crystal & symmetry & case & method & result & observed \\
\hline
hexagonal trisodium antimonide & P63/mmc & - & r2SCANh & volume per atom 29.1 Å³ per atom & volume 29.48 Å³/atom (diffraction) \\
MgTa2N4 & Cmcm & - & DFT (r2SCAN) & crystallographic density Dx 9.45 g/cc; energy above the lowest-energy combination of other phases 89 meV atom⁻¹; atomisation energy per atom 6.46 eV/atom & - \\
Al32Si15CTe16 & P-4 & - & HSEsol & volume per atom 25.3 Å³ per atom & - \\
AgBe16Sn15As32 & P-4 & (100) surface & DFT (r2SCAN) & surface energy γ 0.93 J m⁻² & - \\